First-principles data

PBE+D3 gives the InGa2SbAs2(11-20) surface in P3m1 (8.6 Å slab) a calculated direct band gap of 0.893 eV.
HSE06@PBE predicts that a (001)-oriented film of calcium molybdenum oxide (~8 Å thick, outermost O replaced by Se) has a calculated direct band gap of 2.079 eV.
hybrid DFT (HSE06) gives a two-dimensional crystal of boron monoarsenide in P63/mmc (thickness of 3 layers) a calculated direct band gap of 0.400 eV. As measured, bulk BAs (zinc blende, F-43m) has a smallest direct gap of 4.12 eV (300 K, spectroscopic ellipsometry).
GLLB-SC gives SnGeSi4 in Imm2 a calculated direct band gap of 0.662 eV.
HSE03 predicts that the Pb3S2Se(10-10) surface in P-3m1 (3.7 Å slab) has a calculated direct band gap of 1.168 eV.
DFT (LDA) predicts that α-germanium(II) selenide has a calculated direct band gap of 0.836 eV. When it is measured, the smallest direct gap is 1.15 eV (single crystal, room-temperature absorption).
HSE06@PBE gives the (11-20) surface of MgZnTe2 in R3m (8.8 Å film) a calculated direct band gap of 2.861 eV.
DFT (r2SCAN) gives Ga4AlP2As3 in I-4m2 a calculated direct band gap of 1.708 eV.